- Ta3Zr5Si8 (tantalum zirconium silicide) (Pmm2): PET-OMat-S (machine-learned potential) atomic volume 17.5 A^3/atom
- Sr2CaF6 (strontium calcium fluoride) (Immm), ε_biax = +2.4% in the (001) plane: PBE+D3 atomic volume 15.8 A^3/atom
- AlGe2TaO6 (Fm-3m), at 6 GPa: LDA atomic volume 10.6 A^3/atom
- ordered Zr0.5Hf0.5O2 (P4/mmm), under 5 GPa: MACE-MPA-0 (machine-learned potential) atomic volume 10.9 A^3/atom
- intermetallic Na3In (I4/mmm), under 6 GPa: PBE atomic volume 23.4 A^3/atom
- ZrGeTe (P4/nmm), under uniaxial strain of -2.4% in the [001] direction: PET-OMat-S+D3(BJ) (machine-learned potential) atomic volume 20.8 A^3/atom; vs experimental value: unstrained ZrGeTe (P4/nmm): volume = 21.42 Å³/atom (diffraction)
- intermetallic TiTa3Co8 (P3m1), under uniaxial strain of +0.75% in the [0001] direction: EAM (force field) atomic volume 13.1 A^3/atom
- BiTe3 (bismuth telluride) (R3m): PBEsol atomic volume 31.3 A^3/atom
- Sn2C5Si (R3m): PET-OMAD-S (machine-learned potential) atomic volume 12.2 A^3/atom
- intermetallic NbTaRuCo5 (Pmm2), under 7.5 GPa: PBEsol atomic volume 11.7 A^3/atom
- wurtzite ZnTe (P63mc): PBE+D3(BJ) atomic volume 28.5 A^3/atom; vs experimental value: volume = 27.59 Å³/atom (diffraction)
- NbMoS2Se2 (P-6m2), under 6 GPa: PBE+D3(BJ) atomic volume 17.5 A^3/atom
- WSe2 (tungsten(IV) selenide) (P42/mnm): LDA atomic volume 21.0 A^3/atom; vs experimental value: WSe2 (P63/mmc): volume = 20.15 Å³/atom (diffraction)
- La2Mn2O3Se2 (I4/mmm), under uniaxial strain of -1% in the [100] direction: PBEsol atomic volume 17.1 A^3/atom
- ordered Ga0.5Al0.5P0.25As0.75 (P-4m2), ε_biax = +1% in the (001) plane: PBEsol atomic volume 22.3 A^3/atom
- TlPbClI2 (P4/mmm), under 4.5 GPa: PET-MAD-S 1.6 (machine-learned potential) atomic volume 37.7 A^3/atom